Calculated properties

At the WC level, In₃Ga₂AlSb₆ in C222 shows a ΔE_f of -0.09 eV/atom. At the DFT (r2SCAN) level, Sr2ThAg2S5 in C2/m shows an atomic volume of 24.4 A^3/atom. At the PET-OMAD-S (machine-learned potential) level, ordered Sr₀.₅Ca₀.₅RuSi₀.₇₅Ge₀.₂₅ in I4mm shows an isotropic aggregate V_S of 2.653 km s⁻¹ and a Debye temperature from elastic constants of 317.4 K. According to PET-OMAD-S (machine-learned potential), ScLa₂Y in P4/mmm (remark: doubtful: it relaxed to a cell whose proportions differ from the given one's by over 8%) has an atomic volume of 30.6 A^3/atom. According to DFT-PBEsol, Sc₂VAlN in P4/mmm has an atomic volume of 15.0 A^3/atom. At the DFT-PBEsol level, LiBaInSb2 in I-4m2 shows an atomic volume of 29.1 A^3/atom. At the DFT (LDA) level, KMg₄SbBi₂ in P4/mmm shows an atomic volume of 29.6 A^3/atom. At the HISS level, NiAs-type titanium monoselenide in P6₃/mmc (+1% biaxial strain in the (11-20) plane) (remark: doubtful) shows a ⟨v_F⟩ of 3.421 10⁵ m/s. At the DFT (r2SCAN) level, orthorhombic ZnSiN2 in Pna21 shows an a-axis length of 5.235 Å, a lattice constant b of 6.253 Å, a c lattice constant of 5.022 Å, a mass density of 4.908 g/cm3, a mean nearest-neighbour distance of 1.812 Å and an average nearest-neighbor distance around Si (CN = 4) of 1.745 Å. Experimentally, it has a = 5.246, b = 6.28, c = 5.022 Å (powder XRD, on the paper's own axes). According to r2SCAN+rVV10, ordered AgIn₀.₅Ga₀.₅SeTe in C2 (+3% biaxial strain in the (001) plane) has an atomic volume of 29.7 A^3/atom. At the DFT (r2SCAN) level, NaBaAgVSe₄ in I4̄ shows an atomic volume of 27.5 A^3/atom. According to DFT (r2SCAN), FrCsAgGaF₆ in F4̄3m has a calculated E_g of 3.38 eV. At the OFR2 level, NbTi₂Ru₃ in P4/mmm shows an electronic density of states near the Fermi level (within about 0.2 eV) of 0.583 states/eV per atom. At the hybrid DFT (HSE06) level, A15 V₃Ge (-1.5% uniaxial strain along [001], other dimensions held) shows a calculated E_g of 0.00 eV. In the lab, unstrained V3Ge (A15, Pm-3n) shows a band gap of 0 eV (a metal, no gap). According to DFT-PBEsol, In5As4Sb in R3m (at 1.5 GPa) has an atomic volume of 28.7 A^3/atom. At the DFT-PBEsol level, GaAl₂AsSb₂ in P3m1 shows an elastic modulus C44 of 24.87 GPa, a ν (Hill average) of 0.274, a calculated Vickers hardness (empirical relation) of 4.572 GPa, a longitudinal wave speed c_L in a polycrystal of 4.622 km s⁻¹, an isotropic aggregate V_S of 2.579 km s⁻¹ and a Debye temperature from elastic constants of 285.4 K.